According to r2SCAN, orthorhombic antiperovskite Ca3AsN has a magnetic moment of 0.0 μB/atom. According to RPBE against the same mixture, LiRuIn2 intermetallic (Fm-3m) (compare: mixture) has an energy in RPBE above the mixture of its competing phases of 64 meV per atom. At the HSE06+D3 level, HgBeBr4 (mercury beryllium bromide) (P-42c) shows a computed band gap of 3.2 eV. According to HSE06, LiIn(CO3)2 (C2/c) (remark: without LO-TO splitting) has a highest zone-center phonon of 1577 cm-1. According to PBEsol with the coupling to phonons, MgTiRh2 intermetallic (Fm-3m) has a Sommerfeld coefficient γ of 1.51 mJ/(mol K²). According to HSE06, Ca3Mg3Ge2S8 (R3m) has a formation energy of -1.5 eV/atom. According to r2SCAN+rVV10, K4TeS2 (R-3m) has a density of 2.50 g/cm³, an energy above competing phases of 23 meV/atom and a cohesive energy of 2.90 eV/atom. At the rev-vdW-DF2 level, LiBrO3·H2O (P1) shows a volume of 11 Å³/atom. At the r2SCAN+rVV10 with independent particles and HSE06's gap level, K3TaSe4 (potassium tantalum selenide) (I-43m) shows an electronic permittivity by independent particles of 4.66, a Abbe number of 7.5, a spread of the onset of absorption between polarisations of 0.00 eV, a limiting solar efficiency of a film 500 nm thick of 6.8 % and an absorption coefficient at 589 nm of 0.00 per μm. According to r2SCAN+D4, YSeF (Pmmn) has a density of 4.29 g/cm³ and an energy above competing phases of 151 meV/atom. According to r2SCAN+rVV10, Na2PbPoSe4 (Cmmm) has a density of 6.25 g/cm³, a cohesive energy of 3.02 eV/atom and a states at Fermi level of 0.025 per eV per atom. According to HSE06, tetragonal PtS has a computed band gap of 1.6 eV. Measurements on PtS (P42/mmc) find an optical gap of 0.8 eV (300 K, direct). At the HSE06 level, Sr5Hg7Ti12O36 (strontium mercury titanium oxide) (Immm) shows a computed band gap of 3.1 eV. According to HSE06, I3Cl (Pmmn) has a computed least direct gap of 2.14 eV. According to HSE06, PbGeO3 (Pm-3m) has a computed band gap of 0.9 eV. Experiment gives PbGeO3 (phase not stated) an optical gap of 3.94 eV (powder, nanostructure, flower-like microstructures of nanorods 100-300 nm wide, optical absorption edge). According to r2SCAN, RbZn4As3 (rubidium zinc arsenide) (P4/mmm) has a volume of 22 Å³/atom. Experimentally, it has a volume of 22.52 Å³/atom (200 K, diffraction).